At the GFN1-xTB (tight binding) level, RuCo4Si10 (C2/m) (at 8 GPa) shows an average volume per atom of 13.6 Å³/atom.
At the MACE-MPA-0 (machine-learned potential) level, NiAg (P6̄m2) shows an average volume per atom of 14.6 Å³/atom.
At the PET-MAD-S 1.6 (machine-learned potential) level, Sc2InAlN4 (I-4m2) (+0.8% biaxial strain in the (100) plane) shows an average volume per atom of 11.1 Å³/atom.
At the PET-OMat-S (machine-learned potential) level, β-Si₃N₄ shows an average volume per atom of 10.6 Å³/atom. When Si3N4 (P63/m) is measured, the volume is 10.39 Å³/atom (200 K, diffraction).
At the MACE-MPA-0 (machine-learned potential) level, ordered Ge₀.₅Si₀.₅O₂ (P2₁) (-1.6% biaxial strain in the (001) plane) shows an average volume per atom of 15.4 Å³/atom.
At the LAK level, ordered Hf₀.₅Zr₀.₅N (P4/mmm) (+1% uniaxial strain along [100]) shows an average volume per atom of 12.1 Å³/atom.
According to DFT (PBE), tetragonal SrRuO₃ (I4/mcm) has an average volume per atom of 12.4 Å³/atom. Experimentally, SrRuO3 (Pnma) has a volume of 12.08 Å³/atom (diffraction).
According to PET-OMat-S (machine-learned potential), GeSi3 (C2/m) (at 2 GPa) has an average volume per atom of 20.6 Å³/atom.
At the DFT (PBEsol) level, tetragonal BaFe2As2 (I4/mmm) (-0.8% uniaxial strain along [001]) shows an average volume per atom of 18.7 Å³/atom. In the lab, unstrained BaFe2As2 (I4/mmm) shows a volume of 20.43 Å³/atom (293 K, diffraction).
According to CHGNet 0.3.0 (machine-learned potential), SrAl2Si2 (P-3m1) (+1% uniaxial strain along [0001]) has an average volume per atom of 23.0 Å³/atom.
According to DFT (PBEsol), Cs2SnGeBr6 (P4/m) (+2.4% biaxial strain in the (100) plane) has an average volume per atom of 36.2 Å³/atom.
At the PET-OMat-S (machine-learned potential) level, HfPdSi (Pnma) shows an average volume per atom of 16.3 Å³/atom. When it is measured, the volume is 16.05 Å³/atom (diffraction).
According to PET-MAD-S 1.6 (machine-learned potential), hexagonal La₂O₃ (-1% biaxial strain in the (0001) plane) has an average volume per atom of 16.2 Å³/atom. In experiments on unstrained La2O3 (Ia-3), the volume is 18.62 Å³/atom (diffraction).
At the r²SCAN+rVV10 level, ThNi₂ (Fd3̄m) shows an average volume per atom of 15.8 Å³/atom. Measurements on ThNi2 (P6/mmm) find a volume of 17.34 Å³/atom (diffraction).
According to SevenNet-l3i5 (machine-learned potential), cubic perovskite LaNiO₃ (at 3 GPa) has an average volume per atom of 11.3 Å³/atom. Experimentally, LaNiO3 (R-3c) at ambient pressure has a volume of 11.25 Å³/atom (diffraction).
According to GFN1-xTB (tight binding), In₄N₃As (Amm2) (+2% biaxial strain in the (010) plane) has an average volume per atom of 19.8 Å³/atom.
According to MACE-MPA-0 (machine-learned potential), Hf₂NbO₆ (P3̄m1) (+1.5% biaxial strain in the (0001) plane) has an average volume per atom of 10.9 Å³/atom.
According to DFT (PBEsol), MnTa₂NbO₈ (Imm2) (remark: not the ground state) has an average volume per atom of 11.5 Å³/atom.
At the DFT (PBEsol) level, TiTaCSi (R3m) shows an average volume per atom of 13.3 Å³/atom.
At the WC level, ordered Sn₀.₅Ge₀.₅S₀.₅Te₀.₅ (R3m) shows an average volume per atom of 25.0 Å³/atom.
At the PET-OMat-S (machine-learned potential) level, RuCoIrSi₆ (I4mm) shows an average volume per atom of 14.6 Å³/atom.
According to DFT (PBE), GeSi₂N₄ (R3m) has an average volume per atom of 9.1 Å³/atom.
According to PET-MAD-S 1.6 (machine-learned potential), ordered Sr₀.₅Ca₁.₅HgSn (P4̄m2) has an average volume per atom of 29.0 Å³/atom.
At the DFT (r2SCAN) level, cuprite-type Ag2O (Pn-3m) shows an average volume per atom of 17.9 Å³/atom. Experiment gives it a volume of 17.50 Å³/atom (diffraction).